Compound, Space group, Case, Theory, Remark, Result, measured
CoTe, P63/mmc, -, DFT-PBEsol, -, density of states within about 0.2 eV of the Fermi level 0.795 states/eV per atom, -
MgZnAl4O8, F-43m, (111) plane strained biaxially by -0.75%, DFT-PBEsol, -, lattice constant a 8.072 Å; density 4.112 g/cm³; mean distance to the nearest neighbour 1.915 Å; shortest distance from O to its first shell of neighbours 1.905 Å; longest distance from O to its first shell of neighbours 1.948 Å; strain normal to the (111) plane 0.411 %, -
RuCoNi2, C2/m, -, DFT (LDA), -, density 10.67 g/cm³; mean distance to the nearest neighbour 2.460 Å; lattice constant a 8.224 Å; lattice constant b 2.502 Å; lattice constant c 4.263 Å; β of the conventional cell 100.3 °, -
L12 Ni3Fe, Pm-3m, -1.2% biaxial strain in the (001) plane, CHGNet 0.3.0 (machine-learned potential), -, volume 10.9 Å³ per atom, unstrained Ni3Fe (Pm-3m): volume 11.14 Å³/atom (diffraction)
Na2Mn3NbO8, R-3m, -, RPBE+U, not the ground state, density of states within about 0.4 eV of the Fermi level 0.295 states/eV per atom; spin polarisation near the Fermi level 100 %; largest spin moment on one atom 3.936 μB, -
CoNiSi2, P2_1, "+2% strain along the [001] axis, no transverse cell relaxation", DFT (LDA), -, "density of states within about 0.2 eV of the Fermi level 0.394 states/eV per atom; energy relative to the unstrained cell 4.297 meV/atom; uniaxial stress, positive in tension 6.375 GPa", -
Ca3SeTe2, P-6m2, -, DFT-PBEsol, -, elastic constant C13 23.94 GPa; elastic constant C33 92.23 GPa; elastic constant C44 25.05 GPa, -
Pb2ZrSnO6, P4/mmm, -, DFT-PBEsol, -, formation energy -1.98 eV per atom, -
Sr2CdAlBi4, I-4m2, -1.5% biaxial strain in the (001) plane, DFT-PBE, -, lattice constant a 4.727 Å; lattice constant c 22.31 Å; density 7.665 g/cm³; mean distance to the nearest neighbour 3.211 Å; shortest distance from Bi to its first shell of neighbours 3.012 Å; longest distance from Bi to its first shell of neighbours 3.494 Å, -
defect chalcopyrite CdAl2S4, I-4, (110) plane strained biaxially by +1.2%, DFT-PBEsol, -, electron effective mass 0.26 electron masses, -
Hg2Cd, I4/mmm, -, SCAN, doubtful, mean Fermi velocity 10.97 10⁵ m/s, -
CoRh, C2/m, -, MACE-MPA-0 (machine-learned potential), -, bulk modulus 220 GPa, -
defect chalcopyrite ZnIn2Te4, -, (001) plane strained biaxially by -0.8%, DFT-PBE, -, "energy relative to the unstrained cell 0.578 meV/atom; mean in-plane stress, positive in tension -0.321 GPa", -
MgAgZn2, Fm-3m, at p = 12 GPa, PET-MAD-S 1.6 (machine-learned potential), without LO-TO splitting, highest zone-center phonon 306 cm⁻¹, -
ZrS2, P42/nmc, -, PET-MAD-S 1.6+D3(BJ) (machine-learned potential), -, volume 20.8 Å³ per atom, -
BaZnVO4, I4mm, at 2.5 GPa, DFT (LDA), -, density of states within about 0.2 eV of the Fermi level 0.392 states/eV per atom, -